{"formula": "Al2 Ga1 P3", "sg": "P3m1, no. 156", "xc": "GW (G₀W₀@LDA)", "calculated band gap E_g [eV]": 2.24}
{"formula": "zinc-blende indium phosphide", "xc": "GW (G₀W₀@PBE)", "calculated band gap E_g [eV]": 1.17, "measured": "band gap 1.34 eV (zincblende, 300 K, direct)"}
{"formula": "cubic boron phosphide", "case": "uniaxially strained by +2.4% along [001], zero transverse strain", "xc": "PBE0@PBE", "calculated band gap E_g [eV]": 2.43, "measured": "unstrained BP (zincblende, F-43m): band gap 2.1 eV (300 K)"}
{"formula": "CdZnS2", "sg": "P-4m2", "case": "at 1 GPa", "xc": "HSE06@PBE", "calculated band gap E_g [eV]": 2.56}
{"formula": "NaCl-type calcium selenide", "case": "ε_biax = -3% in the (001) plane", "xc": "PBE", "calculated band gap E_g [eV]": 1.81, "measured": "unstrained CaSe (NaCl type, Fm-3m): band gap 3.85 eV (single crystal, 2 K, indirect, X conduction band to Γ valence band)"}
{"formula": "TiW2N3", "sg": "P-6m2", "xc": "PBEsol", "calculated band gap E_g [eV]": 0.00}
{"formula": "α-Zr2N2S", "case": "biaxially strained by +3% in the (0001) plane, cell otherwise fixed", "xc": "PBEsol", "calculated band gap E_g [eV]": 0.54, "measured": "Zr2N2S (P63/mmc): optical gap 2.9 eV (film, nanostructure, 99 nm, ellipsometry)"}
{"formula": "ordered Ge0.25Si0.75", "sg": "P3m1, no. 156", "case": "ε_biax = -2% in the (0001) plane", "xc": "r2SCAN", "calculated band gap E_g [eV]": 0.54}
{"formula": "AlB2-type magnesium diboride", "case": "ε_biax = -2.4% in the (11-20) plane", "xc": "PBEsol", "calculated band gap E_g [eV]": 0.00, "measured": "unstrained MgB2 (P6/mmm): band gap 0 eV (a metal, no gap)"}
{"formula": "delta-hafnium nitride", "xc": "SCAN", "calculated band gap E_g [eV]": 0.00, "measured": "band gap 0 eV (a metal, no gap)"}
{"formula": "B2 P1 Sb1", "sg": "P-4m2, no. 115", "case": "at a pressure of 8 GPa", "xc": "GW (G₀W₀@PBEsol)", "calculated band gap E_g [eV]": 1.02}
{"formula": "beta-magnesium silicide", "case": "uniaxially strained by +1.6% along [111], zero transverse strain", "xc": "PBE", "calculated band gap E_g [eV]": 0.17, "measured": "unstrained Mg2Si (antifluorite, Fm-3m): band gap 0.77 eV (0 K, indirect)"}
{"formula": "ordered In0.5Ga0.5N", "sg": "R-3m, no. 166", "case": "ε_biax = -1% in the (0001) plane", "xc": "HSE06@PBE", "calculated band gap E_g [eV]": 1.68, "measured": "In0.5Ga0.5N (alloy, wurtzite, P63mc): band gap 1.75 eV (film, 295 K, optical absorption)"}
{"formula": "ordered Ge0.5Si0.5C", "sg": "R3m, no. 160", "case": "ε_biax = +1% in the (0001) plane", "xc": "optB88-vdW", "calculated band gap E_g [eV]": 0.62}
{"formula": "ordered Ga0.25Al0.75N", "sg": "I-42m, no. 121", "xc": "r2SCAN", "calculated band gap E_g [eV]": 4.01, "measured": "Ga0.25Al0.75N (alloy, wurtzite, P63mc): band gap 5.25 eV (film, 300 K, deep-UV photoluminescence)"}
{"formula": "ordered Ga0.5Al0.5P0.5Sb0.5", "sg": "Pmm2, no. 25", "case": "-3.6% strain applied along the [010] axis", "xc": "PBE", "calculated band gap E_g [eV]": 0.00}